According to MACE-MPA-0+D3(BJ) (machine-learned potential), trigonal Ga₃ScAl₂N₆ in P31m has a cell volume per atom of 11.5 A^3/atom.
At the LDA level, rhombohedral ScInGa₂O₆ in R3 shows a cell volume per atom of 10.5 A^3/atom.
According to PBE, Sn2GeSi in R3m has a cell volume per atom of 28.9 A^3/atom.
At the PBEsol level, tetragonal Ti₂FeCo in P4/mmm shows a cell volume per atom of 12.5 A^3/atom.
According to PBEsol, zinc blende MgS has a cell volume per atom of 22.6 A^3/atom. In experiments on MgS (Fm-3m), the volume is 17.61 Å³/atom (diffraction).
At the MACE-MPA-0+D3(BJ) (machine-learned potential) level, orthorhombic LuSc₂N₃ in Immm shows a cell volume per atom of 11.9 A^3/atom.
At the r²SCAN level, orthorhombic RuC₂ in Pmmn shows a cell volume per atom of 9.6 A^3/atom.
At the PBEsol level, Li2Si in R-3m shows a cell volume per atom of 16.6 A^3/atom.